AgCuIn [I4mm, no. 107] (+1% uniaxial strain along [001]) was studied in r²SCAN, where its volume equals 16.9 Å³/atom. As measured, unstrained Ba5In4S7Te4 (Imm2) has a volume of 31.43 Å³/atom (293 K, diffraction). Ba$_5$In$_4$S$_7$Te$_4$ [Imm2, no. 44] (-1% biaxial strain in the (001) plane) was studied in PBEsol, where its volume equals 30.4 Å³/atom. Pt$_2$PdNiGe$_4$ [Pm, no. 6] (at 4.5 GPa) was studied in PBE, where its volume equals 15.5 Å³/atom. In$_4$Se$_3$S [P3m1, no. 156] was studied in PBE+D3, where its volume equals 28.8 Å³/atom. Mg$_3$CdF$_8$ [Cmcm, no. 63] was studied in PBEsol, where its volume equals 12.0 Å³/atom. Ti$_2$ZrS$_3$Se$_3$ [P3m1, no. 156] (+1.5% uniaxial strain along [1-100]) was studied in LDA, where its volume equals 19.9 Å³/atom. Experimentally, TiCu (P4/nmm) has a volume of 14.22 Å³/atom (diffraction). Within MACE-MPA-0 (machine-learned potential), gamma-TiCu [P4/nmm, no. 129] is found to have a volume of 14.4 Å³/atom. As measured, CdSe (P63mc) has a volume of 28.05 Å³/atom (diffraction). wurtzite CdSe was studied in PBE, where its volume equals 30.2 Å³/atom. Within PBE, WGe$_2$ [I4/mmm, no. 139] (at 3 GPa) is found to have a volume of 15.3 Å³/atom. Measurements on PbSnO3 (Fd-3m) find a volume of 15.39 Å³/atom (diffraction). cubic perovskite PbSnO$_3$ was studied in PBE, where its volume equals 14.3 Å³/atom. Ga$_5$P$_2$As$_3$ [R3m, no. 160] (+1.5% uniaxial strain along [11-20]) was studied in GFN1-xTB (tight binding), where its volume equals 23.5 Å³/atom. SnGeHf$_2$O$_8$ [Cmm2, no. 35] (at 4 GPa) was studied in PBE, where its volume equals 11.8 Å³/atom. Within PET-MAD-S 1.6 (machine-learned potential), In2AlPAs2 [I-4m2] is found to have a volume of 25.6 Å³/atom. Within PBEsol, Ir$_2$GaSb [P-6m2, no. 187] is found to have a volume of 17.7 Å³/atom. Pb2FeNbO6 [P4/mmm] (+1% uniaxial strain along [001]) was studied in SevenNet-0 (machine-learned potential) (remark: not the ground state), where its volume equals 13.4 Å³/atom. In experiments on Sr2NiWO6 (I4/m), the volume is 12.22 Å³/atom (diffraction). Within PET-OMat-S (machine-learned potential), cubic Sr$_2$NiWO$_6$ is found to have a volume of 12.8 Å³/atom. BiSbSe$_3$ [Pnma, no. 62] (-3% uniaxial strain along [010]) was studied in PBE+D3(BJ), where its volume equals 26.5 Å³/atom. Within rigid-ion Morse (force field), GeSiO$_4$ [C2, no. 5] (+1.5% uniaxial strain along [001]) is found to have a volume of 19.2 Å³/atom. Zn$_6$As$_3$P [R-3m, no. 166] was studied in PET-MAD-S 1.6 (machine-learned potential), where its volume equals 19.5 Å³/atom. Within GFN1-xTB (tight binding), Al5P3As2 [R3m] is found to have a volume of 21.5 Å³/atom. ordered WS0.5Se0.5Te [No. 156] (under an applied pressure of 1 GPa) was studied in rev-vdW-DF2, where its volume equals 21.6 Å³/atom. Within PBEsol, RuCo$_2$Pt$_2$Si$_{10}$ [I4mm, no. 107] (at 12 GPa) is found to have a volume of 13.4 Å³/atom. SiSn [Fm-3m, no. 225] was studied in GFN1-xTB (tight binding), where its volume equals 19.6 Å³/atom. Experimentally, unstrained CsPbCl3 (Pm-3m) has a volume of 35.22 Å³/atom (diffraction). Within SevenNet-0 (machine-learned potential), cubic CsPbCl$_3$ [Pm-3m, no. 221] (-0.8% biaxial strain in the (001) plane) is found to have a volume of 37.4 Å³/atom.